Calculated properties

Calculations on NaAgCaPbCl6 (space group R3) with DFT-r2SCAN yield a theoretical density of 3.608 g cm⁻³, a mean NN distance of 2.733 Å, a lattice constant a of 7.046 Å, a unit-cell edge length c of 18.97 Å, an average distance from Na to its 6 nearest neighbors of 2.812 Å and an average distance from Ag to its 6 nearest neighbors of 2.792 Å.
With r2SCAN+D3(BJ), we obtain for CSe2 (space group C2/c) a theoretical density of 3.188 g cm⁻³, a mean NN distance of 1.692 Å, a lattice constant a of 8.471 Å, a lattice constant b of 8.274 Å, a unit-cell edge length c of 6.055 Å and a conventional unit-cell parameter β of 123.4 degrees.
Calculations on ordered CdBr0.75Cl1.25 (space group Pm) with r2SCAN+D3(BJ) yield a theoretical density of 4.528 g cm⁻³, a mean NN distance of 2.678 Å, a lattice constant a of 6.731 Å, a lattice constant b of 3.900 Å, a unit-cell edge length c of 12.28 Å and a conventional unit-cell parameter β of 99.63 degrees.
With DFT-r2SCAN, we obtain for BaPtSi3 (space group I4mm) a theoretical density of 7.016 g cm⁻³, a mean NN distance of 2.651 Å, a lattice constant a of 4.422 Å, a unit-cell edge length c of 10.09 Å and a mean radius of the first coordination shell around the silicon site of 2.562 Å. In experiments on BaPtSi3 (I4mm), a = 4.401, c = 10.013 Å (BaNiSn3 type).
Calculations on GeO (space group P4/nmm) with rVV10 yield a theoretical density of 4.908 g cm⁻³, a mean NN distance of 1.937 Å and a unit-cell edge length c of 5.605 Å.
Calculations on AuPSeS (space group P1) with r2SCAN+D3(BJ) yield a theoretical density of 6.035 g cm⁻³, a mean NN distance of 2.167 Å, a lattice constant a of 6.162 Å, a lattice constant b of 6.334 Å, a unit-cell edge length c of 6.353 Å and a mean nearest-neighbour distance of S of 2.081 Å.
With DFT-r2SCAN, we obtain for Ga3AlSbAs3 (space group Pmm2) a theoretical density of 4.981 g cm⁻³, a mean NN distance of 2.482 Å, a lattice constant a of 4.096 Å, a lattice constant b of 8.198 Å, a unit-cell edge length c of 5.786 Å and an average distance from the Sb site to its 4 nearest neighbors of 2.618 Å.
With DFT-r2SCAN, we obtain for Sc2Pd2AgAu (space group Amm2) a theoretical density of 9.561 g cm⁻³, a mean NN distance of 2.798 Å, an average distance from Ag to its 10 nearest neighbors of 2.886 Å and an average distance from Au to its 10 nearest neighbors of 2.887 Å.
With DFT-r2SCAN, we obtain for RhNiAl2 (space group Fm-3m) a theoretical density of 7.100 g cm⁻³, a mean NN distance of 2.539 Å, a lattice constant a of 5.864 Å and an average distance from the Ni site to its 8 nearest neighbors of 2.539 Å.
With DFT-r2SCAN, we obtain for Ni2B (space group I4/mcm) a theoretical density of 8.323 g cm⁻³, a mean NN distance of 2.111 Å, a lattice constant a of 4.927 Å, a unit-cell edge length c of 4.215 Å and an average distance from the Ni site to its 15 nearest neighbors of 2.446 Å. In experiments on it, the density is 7.9 g/cm³ (CuAl2 type) and a = 4.99, c = 4.244 Å (CuAl2 type).
Calculations on Ir2Cu5 (space group C2/m) with DFT-r2SCAN yield a theoretical density of 13.42 g cm⁻³, a mean NN distance of 2.543 Å, a lattice constant a of 8.279 Å, a lattice constant b of 3.699 Å, a unit-cell edge length c of 5.722 Å and a conventional unit-cell parameter β of 97.24 degrees.
With DFT-r2SCAN, we obtain for CsRbH2S2 (space group Pm) a theoretical density of 2.709 g cm⁻³, a mean NN distance of 1.949 Å, a lattice constant a of 4.745 Å, a lattice constant b of 5.281 Å, a unit-cell edge length c of 7.108 Å and a conventional unit-cell parameter β of 101.7 degrees.
With DFT-r2SCAN, we obtain for ordered Zn0.75Hg0.25Se (space group Cm) a theoretical density of 6.081 g cm⁻³, a mean NN distance of 2.480 Å, a lattice constant a of 15.19 Å, a lattice constant b of 4.075 Å, a unit-cell edge length c of 7.089 Å and a conventional unit-cell parameter β of 117.5 degrees.
Calculations on HfIrCuSn (space group I-4m2) with DFT-r2SCAN yield a theoretical density of 13.77 g cm⁻³, a mean NN distance of 2.789 Å, a lattice constant a of 4.476 Å, a unit-cell edge length c of 6.656 Å and an average distance from the Cu site to its 12 nearest neighbors of 2.914 Å.
With DFT-r2SCAN, we obtain for TiPt5 (space group Cmmm) a theoretical density of 18.70 g cm⁻³, a mean NN distance of 2.718 Å, a lattice constant a of 3.879 Å, a lattice constant b of 11.81 Å, a unit-cell edge length c of 3.967 Å and an average distance from the Pt site to its 12 nearest neighbors of 2.784 Å.
With DFT-r2SCAN, we obtain for Cr3Al (space group Pm-3n) a theoretical density of 6.399 g cm⁻³, a mean NN distance of 2.348 Å, a lattice constant a of 4.562 Å and an average distance from the Al site to its 12 nearest neighbors of 2.550 Å.
With DFT-r2SCAN, we obtain for Pd3Cd2 (space group I4/mmm) a theoretical density of 10.95 g cm⁻³, a mean NN distance of 2.784 Å, a lattice constant a of 3.042 Å, a unit-cell edge length c of 17.84 Å and an average distance from the Cd site to its 8 nearest neighbors of 2.799 Å.
With DFT-r2SCAN, we obtain for BaInBO3F2 (space group P6_3/m) a theoretical density of 5.437 g cm⁻³, a mean NN distance of 1.839 Å, a lattice constant a of 5.021 Å, a unit-cell edge length c of 9.762 Å and an average distance from the In site to its 5 nearest neighbors of 2.091 Å.
With DFT-r2SCAN, we obtain for Mg2Ge2AsP3 (space group C2) a theoretical density of 3.312 g cm⁻³, a mean NN distance of 2.396 Å, a lattice constant a of 12.17 Å, a lattice constant b of 5.794 Å, a unit-cell edge length c of 5.834 Å and a conventional unit-cell parameter β of 118.2 degrees.
Calculations on TaAu (space group Cmcm) with DFT-r2SCAN yield a theoretical density of 18.03 g cm⁻³, a mean NN distance of 2.740 Å, a lattice constant a of 2.740 Å, a lattice constant b of 11.28 Å, a unit-cell edge length c of 4.505 Å and an average distance from the Au site to its 11 nearest neighbors of 2.873 Å.
With DFT-r2SCAN, we obtain for TaCoNi (space group Imma) a theoretical density of 13.26 g cm⁻³, a mean NN distance of 2.485 Å, a lattice constant a of 4.677 Å, a lattice constant b of 4.772 Å, a unit-cell edge length c of 6.700 Å and an average distance from Co to its 6 nearest neighbors of 2.372 Å.
Calculations on CdZn3S4 (space group R3m) with DFT-r2SCAN yield a theoretical density of 4.333 g cm⁻³, a mean NN distance of 2.352 Å, a lattice constant a of 3.882 Å, a unit-cell edge length c of 38.47 Å and an average distance from the S site to its 4 nearest neighbors of 2.389 Å.
With r2SCAN+rVV10, we obtain for TiSnPt2Se8 (space group P2/m) a theoretical density of 7.137 g cm⁻³, a mean NN distance of 2.542 Å, a lattice constant a of 6.368 Å, a lattice constant b of 3.715 Å, a unit-cell edge length c of 11.69 Å and a conventional unit-cell parameter β of 90.21 degrees.
Calculations on LaGa6Pd (space group P4/mmm) with DFT-r2SCAN yield a theoretical density of 7.269 g cm⁻³, a mean NN distance of 2.628 Å, a lattice constant a of 4.388 Å and an average distance from the Pd site to its 8 nearest neighbors of 2.570 Å. As measured, it has a = 4.376, c = 7.923 Å (single crystal, single-crystal X-ray diffraction).
Calculations on D022 NbAl3 with DFT-r2SCAN yield a theoretical density of 4.579 g cm⁻³, a mean NN distance of 2.711 Å, a lattice constant a of 3.834 Å, a unit-cell edge length c of 8.578 Å and an average distance from the Nb site to its 12 nearest neighbors of 2.821 Å. Experiment gives NbAl3 (I4/mmm) a = 3.845, c = 8.601 Å (D0_22). Experiment gives NbAl3 (DO22, I4/mmm) a density of 4.5 g/cm³ (approximate).
With DFT-HSE06, we obtain for Pb3SrO4 (space group Cmmm) a theoretical density of 9.130 g cm⁻³, a mean NN distance of 2.575 Å, a lattice constant a of 7.367 Å, a lattice constant b of 10.39 Å, a unit-cell edge length c of 3.674 Å and an average distance from Pb to its 6 nearest neighbors of 2.616 Å.
With DFT-r2SCAN, we obtain for La4Pt3O8 (space group I4/mmm) a theoretical density of 9.405 g cm⁻³, a mean NN distance of 2.232 Å, a lattice constant a of 4.151 Å, a unit-cell edge length c of 26.00 Å and an average distance from the Pt site to its 4 nearest neighbors of 2.078 Å.
Calculations on CuAlSe2 (space group P4_2/m) with DFT-r2SCAN yield a theoretical density of 3.908 g cm⁻³, a mean NN distance of 2.306 Å, a lattice constant a of 5.857 Å, a unit-cell edge length c of 6.155 Å and an average distance from the Cu site to its 2 nearest neighbors of 2.268 Å. Experimentally, CuAlSe2 (chalcopyrite, I-42d) has a density of 4.7 g/cm³.
With r2SCAN+D3(BJ), we obtain for Nb3WS8 (space group R-3m) a theoretical density of 5.163 g cm⁻³, a mean NN distance of 2.444 Å, a lattice constant a of 6.649 Å, a unit-cell edge length c of 18.12 Å, an average distance from Nb to its 6 nearest neighbors of 2.468 Å and an average distance from W to its 6 nearest neighbors of 2.428 Å.
With DFT-r2SCAN, we obtain for H4PbNCl3 (space group R3) (at 12 GPa) a theoretical density of 4.337 g cm⁻³, a mean NN distance of 1.628 Å, a distance from nitrogen to the closest atom in its first coordination shell of 1.029 Å, a maximum first-shell N–neighbour separation r_max of 1.030 Å and a change in cell volume of -27.92 %.
Calculations on Mn2CoPt (space group P4/mmm) with DFT-PBEsol yield a theoretical density of 12.98 g cm⁻³, a mean NN distance of 2.528 Å, an average distance from Co to its 12 nearest neighbors of 2.544 Å and an average distance from Mn to its 12 nearest neighbors of 2.544 Å.
With r2SCAN+D3(BJ), we obtain for Hf2PtS4Te2 (space group Cm) a theoretical density of 7.229 g cm⁻³, a mean NN distance of 2.529 Å, a lattice constant a of 18.62 Å, a lattice constant b of 3.716 Å, a unit-cell edge length c of 6.215 Å and a conventional unit-cell parameter β of 92.12 degrees.